Calculated properties

compound	symmetry	functional	heat of formation [eV per atom]	measured
InAlS3	Pnnm	r2SCAN+rVV10	-1.0	-
HfCl2F2	I4/mmm	r2SCAN+rVV10	-3.0	-
GeIrZr	Pnma, orthorhombic	r2SCAN	-1.0	-
Ag<sub>2</sub>CuIn<sub>3</sub>Y<sub>3</sub>	P-62m, hexagonal	PBEsol	-0.5	-
AgO<sub>3</sub>Ta	R-3c, rhombohedral	r2SCAN+rVV10	-2.3	-
B2 AgY	-	r2SCAN	-0.3	formation enthalpy -53.6 kJ/mol
CuLaO<sub>2</sub>	P6<sub>3</sub>/mmc, hexagonal	r2SCAN	-2.5	-
B<sub>4</sub>Cr<sub>2</sub>V	Immm, orthorhombic	r2SCAN	-0.6	-
GaRh<sub>2</sub>Te	P4/nmm, tetragonal	PBE	-0.5	-
AlBe<sub>3</sub>Ga<sub>7</sub>I<sub>16</sub>	P1, triclinic	r2SCAN	-0.5	-
Cl<sub>3</sub>KSn	Pnma, orthorhombic	r2SCAN+rVV10	-1.7	-
LuZr<sub>3</sub>	Pm-3m, cubic	PBE	0.1	-
HgTiTe2	P63/mmc	r2SCAN	-0.5	-
Po<sub>4</sub>ScTe<sub>2</sub>Zr<sub>2</sub>	P2/m, monoclinic	r2SCAN+rVV10	-0.9	-
NiTh	Cmcm, orthorhombic	r2SCAN+rVV10	-0.4	-
Cl<sub>12</sub>Hg<sub>3</sub>Li<sub>2</sub>Pb	C2/m, monoclinic	HSE06+D3	-1.1	-
MnNi4As2	P-421m	r2SCAN	-0.2	-
Pd<sub>2</sub>Tl	Pnma, orthorhombic	r2SCAN	-0.2	-
NpPd<sub>2</sub>Si<sub>2</sub>	I4/mmm, tetragonal	r2SCAN	-0.8	-
Ho<sub>2</sub>O<sub>2</sub>Se	P-3m1, trigonal	r2SCAN	-3.5	-
Al<sub>2</sub>Ba<sub>3</sub>Si<sub>2</sub>	Immm, orthorhombic	PBE	-0.4	-
CCl<sub>2</sub>Nb<sub>2</sub>	R-3m, rhombohedral	rev-vdW-DF2	-1.2	-
LiTl2BO3	R3	r2SCAN+rVV10	-1.8	-
IrLi<sub>2</sub>Zn	F-43m, cubic	r2SCAN	-0.2	-
ReSeTe	F-43m, cubic	r2SCAN+rVV10	-0.3	-
Cu<sub>8</sub>S<sub>9</sub>Sn<sub>2</sub>	P1, triclinic	PBEsol	-0.3	-
ordered Ba<sub>0.5</sub>Sr<sub>0.5</sub>Cu<sub>2</sub>	P6/mmm, hexagonal	r2SCAN	0.0	-
NiSiZr	Pnma, orthorhombic	r2SCAN	-0.9	-
BaIr2Ge2	I4/mmm	r2SCAN	-0.7	-
Ba<sub>2</sub>NiSn<sub>3</sub>	Pmmn, orthorhombic	PBE	-0.6	-
Al<sub>7</sub>Cu<sub>16</sub>Nd<sub>6</sub>	Fm-3m, cubic	r2SCAN	-0.3	-
Au<sub>2</sub>CdTh	Fm-3m, cubic	r2SCAN	-0.6	-